Simulation summary

At the WC level, cubic AgCuPdBi [F-43m] shows a V/N of 17.5 Å^3/atom.

When BN (F-43m) at ambient pressure is measured, the volume is 5.91 Å³/atom (diffraction). According to MS2, w-boron nitride (under an applied pressure of 4 GPa) has a V/N of 5.8 Å^3/atom.

According to PBE, rhombohedral VBiAl2O6 [R3] has a V/N of 10.6 Å^3/atom.

As measured, Au (Fm-3m) has a volume of 16.96 Å³/atom (diffraction). According to r2SCAN, cubic gold (Au) [Im-3m] has a V/N of 17.7 Å^3/atom.